Calculated properties

| Formula | Symmetry | Theory | Volume [Å³/atom] | experiment |
|---|---|---|---|---|
| HgPd2F6 | No. 11 | r2SCAN | 15.4 | - |
| MnCuP | No. 70 | r2SCAN+rVV10 | 14.3 | - |
| Li3SmTl4 | No. 51 | r2SCAN | 22.9 | - |
| MnP9F2 | No. 164 | r2SCAN+rVV10 | 19.3 | - |
| cesium tetrachlorochromate(II) | No. 64 | PBE+U | 34.2 | - |
| Rb2TiTeSe2 | No. 63 | HSEsol | 32.8 | - |
| CsLuSiS4 | No. 4 | HSEsol | 25.8 | - |
| LaCuZnAs2 | No. 156 | r2SCAN+rVV10 | 20.9 | - |
| TlBe2F5 | No. 150 | r2SCAN+rVV10 | 13.7 | TlBe2F5 (P2/c): volume 14.79 Å³/atom (diffraction) |
| Gd4ZnAl | Pmc21 | PBE | 26.9 | - |
| Tm3NbO7 | No. 38 | PBE | 13.1 | - |
| Hg2SiTe4 | No. 88 | PBE | 87.2 | - |